First-principles data

- C15 YbFe2 in Fd-3m: GGA-PBEsol (remark: doubtful) density of states within about 0.4 eV of the Fermi level 3.727 states/eV per atom
- SrCaAuSi3 in Fmmm, neutral Sr-on-Ca antisite, 24-atom cell: HSE06 hybrid DFT density of states within about 0.4 eV of the Fermi level 0.146 states/eV per atom
- USiS in P4/nmm, #129: DFT-LDA density of states within about 0.2 eV of the Fermi level 1.649 states/eV per atom, spin polarisation near the Fermi level 56.12 %, largest spin moment on one atom 1.296 μB
- Ru6CuIr2Co6 in Cm, #8: GAM (remark: not the ground state) net moment 0.8 μB/atom
- MgHfPtZn in F-43m: r2SCAN+SOC density of states within about 0.4 eV of the Fermi level 0.379 states/eV per atom
- WPd2 in I4/mmm, #139: PET-MAD-S 1.6 (machine-learned potential) energy of formation 0.0 eV/atom
- La3Al4Si6 in P-3m1, Ba substituting for La (6-fold site), 1 in 12: HSE06 hybrid DFT substitution energy 1.0 eV
- Ca3PdAg2 in P4/mmm, #123, Ni_Pd, 1 in 4: GGA-PBEsol density of states within about 0.4 eV of the Fermi level 0.574 states/eV per atom
- chalcopyrite silver aluminum disulfide in I-42d, #122, Sb_Ag, 1 in 10: r2SCAN meta-GGA (remark: doubtful: a label or description may not fit the structure that was computed) mean distance from the doped site to its 4 nearest neighbours 2.725 Å
- Ti4SnC2P(11-20) surface in P-6m2, #187, 6.3 Å film: r2SCAN+D3(BJ)-ATM density of states within about 0.2 eV of the Fermi level 0.656 states/eV per atom
- elemental silicon in Ia-3, #206, Zn_Si, 1 in 64: PET-OMAD-S (machine-learned potential) substitution energy 0.7 eV
- Nb8Mo6FeNi in Fmmm: GGA-PBEsol volume 16 Å³/atom
- CuGePS(11-20) surface in R3m, #160, 7.5 Å film: GGA-PBEsol electron affinity 4.8 eV
- InAl5PAs5 in P3m1, Cd substituting for In, 1 in 4: MACE-MPA-0 (machine-learned potential) substitution energy 0.4 eV
- YScAlInN4 in Cm, #8, O_N (next to 2 Al, 1 In, 1 Sc and 2 Y), 1 in 16: GGA-PBEsol substitution energy -2.3 eV
- Cr2CoGe in F-43m, #216: GGA-PBEsol (remark: doubtful) elastic constant C12 170.9 GPa, elastic constant C44 87.50 GPa, largest spin moment on one atom 1.561 μB, Poisson's ratio (Hill average) 0.349, longitudinal speed of sound in a polycrystal 5.876 km/s, transverse speed of sound in a polycrystal 2.832 km/s
- In2S3 in Cc: HSE06 hybrid DFT median energy of the optical transitions 6.857 eV
- CsUAuSe3(110) surface in Cmcm, #63, 4.0 Å film: r2SCAN meta-GGA calculated band gap 1.1 eV
- LaCoPdP2(110) surface in P4/nmm, #129, 4.1 Å film: HSE06 hybrid DFT (remark: doubtful) calculated band gap 0.2 eV
- thortveitite-type indium pyrosilicate, W_In, 1 in 6: r2SCAN meta-GGA substitution energy 2.1 eV
- Ta3Ti2Ru7 in P-3m1, #164: r2SCAN meta-GGA energy of formation -0.2 eV/atom
- WCo2Ni in I4/mmm, #139: GGA-PBEsol density of states within about 0.4 eV of the Fermi level 1.154 states/eV per atom, shear modulus (Hill average) 135.6 GPa, Young's modulus (Hill average) 353.0 GPa, elastic constant C11 406.9 GPa, elastic constant C12 240.2 GPa, elastic constant C13 238.4 GPa
- VAl2B2O7 in R32, #155: TASK largest spin moment on one atom 2.749 μB
- ordered NbW0.5Mo0.5 in P4/mmm, #123: GGA-PBEsol bulk modulus 241 GPa
- Rh8Cu(110) surface in I4/mmm, #139, 5.6 Å film: GGA-PBEsol work function 5.1 eV
- 1T-niobium(IV) telluride: r2SCAN+D3(BJ) volume 27 Å³/atom; vs lab value: NbTe2 (C2/m): volume 26.20 Å³/atom (diffraction)
- La3Y2LuO9 in P3m1, #156, Vac_O^{0} (next to 6 La), 45-atom cell, from the pure elements: r2SCAN+D3(BJ)-ATM defect formation energy 6.9 eV
- Pb3S2Se(010) surface in C2/c, #15, 19.0 Å film: r2SCAN meta-GGA electron affinity 4.0 eV
- HMnOCl in Cmc21, #36: r2SCAN meta-GGA largest spin moment on one atom 4.383 μB
- Pb4S3 in C2/m: HSE06 hybrid DFT volume 27 Å³/atom
- In4AsSb3 in C2/m, (010) surface, 8.3 Å film: r2SCAN+D3(BJ)-ATM work function 4.7 eV
- Cu2CdGeS3Te in Cm, #8: GGA-PBEsol (remark: without LO-TO splitting) top optical phonon 350 cm-1